Calculated properties

| Formula | Symmetry | System | Theory | Remark | Result | measured |
|---|---|---|---|---|---|---|
| HgO | P3221 | +0.75% uniaxial strain along [1-100] | PBE+D3(BJ) | - | cell length a 3.667 angstrom; c 8.796 angstrom; ρ 10.58 g/cm3; average Poisson strain -0.208 % | unstrained HgO (trigonal, P3121): a = 3.577, c = 8.681 Å, density 11.14 g/cm³ |
| Sc3Al2N5 | R-3m | +2.4% biaxial strain in the (0001) plane | PBE | - | V/N 10.7 Å3/atom | - |
| TaNbN2 | P3m1 | - | LDA | doubtful: it includes the strain energy of another functional's geometry | E_form -1.08 eV per atom | - |
| Pt₆TiSi₂ | P-6 | at 9 GPa | PBEsol | - | V/N 14.2 Å3/atom | - |
| CaCu5-type SrCu₅ | - | +4.5% biaxial strain in the (0001) plane | r2SCAN | - | cell length a 5.480 angstrom; c 3.824 angstrom; ρ 6.770 g/cm3; average nearest-neighbor distance 2.595 angstrom; d_min(Cu–first shell) 2.481 angstrom; distance from copper to the furthest atom in its first coordination sphere 2.740 angstrom | unstrained SrCu5 (P6/mmm): a = 5.261, c = 4.058 Å (diffraction) |
| BaPbZr2O6 | P4/mmm | -1.5% uniaxial strain along [110] | PBE | doubtful | hole effective mass (harmonic mean over directions) 1.570 m₀ | - |
| TaMoSe4 | P-6m2 | -0.8% uniaxial strain along [11-20] | rev-vdW-DF2 | - | cell length a 3.375 angstrom; c 12.99 angstrom; ρ 7.726 g/cm3; average nearest-neighbor distance 2.566 angstrom; d_min(Se–first shell) 2.547 angstrom; distance from selenium to the furthest atom in its first coordination sphere 2.592 angstrom | - |
| Sn₂PtS₂Se₄ | - | free-standing 2D crystal, +3.2% biaxial strain in its plane | PBE | - | electron affinity χ 5.03 eV | - |
| Sc₂Y₂AlN₅ | R3m | - | MACE-MPA-0 (machine-learned potential) | - | lowest q = 0 optical phonon frequency ν_opt (minus sign if imaginary) 99.55 cm-1 | - |
| TaVCo₄ | F-43m | -3.6% uniaxial strain along [001], other dimensions held | PBEsol | - | average nearest-neighbor distance 2.380 angstrom; d_min(V–first shell) 2.619 angstrom; distance from vanadium to the furthest atom in its first coordination sphere 2.794 angstrom | - |
| SrS₂ | I4/mcm | - | PBEsol | - | stiffness matrix element C33 94.42 GPa; stiffness matrix element C44 29.70 GPa; ν (Hill average) 0.260; aggregate compressional wave velocity VP 5.135 km s⁻¹; transverse sound velocity vt of the polycrystalline aggregate 2.923 km s⁻¹; θD from elastic constants 339.6 K | - |
| CuGeO₂ | P4/nmm | - | PBE | - | E_form -0.74 eV per atom | - |
| Ba2Hf7Se16 | R-3 | - | SevenNet-l3i5+D3(BJ) (machine-learned potential) | - | E_form -1.37 eV per atom | - |
| HfTaTi₂Si₄ | Pmmm | - | PBEsol | - | V/N 15.2 Å3/atom | - |
| Zr₃Mo₃C₂N₄ | P-3m1 | - | r2SCAN+D3(BJ)-ATM | - | E_form -0.52 eV per atom | - |
| Dy2Ni21B6 | Fm-3m | - | PBE | - | V/N 10.4 Å3/atom | - |